With PET-OMAD-S (machine-learned potential), we obtain for RbLaS2 in R-3m (+1.2% biaxial strain in the (10-10) plane) a volume per atom of 30.2 Å3/atom. When unstrained RbLaS2 (R-3m) is measured, the volume is 30.54 Å³/atom (293 K, diffraction). Calculations on Sc$_2$InGaO$_6$ in R$\bar{3}$ (ordered R$\bar{3}$ structure with 100% unlike-atom pairs) with MACE-MPA-0 (machine-learned potential) yield a volume per atom of 11.8 Å3/atom. Calculations on Fe$_2$B in I4/mcm (in the ferromagnetic phase) with LDA yield a volume per atom of 8.2 Å3/atom. Experimentally, Fe2B (I4/mcm) has a volume of 9.24 Å³/atom (diffraction). Calculations on AlGaO3 in R-3 with PBE yield a volume per atom of 9.4 Å3/atom.